Experimentally, SnSe (orthorhombic (GeS-type, Pnma)) has an ionisation energy of 4.92 eV ((100) face, XPS secondary cut-off). Calculations on an ultrathin sheet of orthorhombic SnSe (Pnma) (thickness of 2 layers) with HSE06@PBE yield an ionization potential of 4.67 eV.
Experiment gives CdSe (wurtzite, P63mc) an ionisation energy of 6.62 eV ((110) face, photothreshold). Calculations on a zinc-blende CdSe(110) slab (film 10.8 angstroms in thickness) with DFT-PBE yield an ionization potential of 5.71 eV.
With RPBE, we obtain for a CsLaNF(11-20) slab (R3m) (film 7.7 angstroms in thickness) an ionization potential of 1.26 eV.
With PBE+D3(BJ), we obtain for a sheet of 6H-CdI2 (P3m1) (3 layers) an ionization potential of 6.24 eV.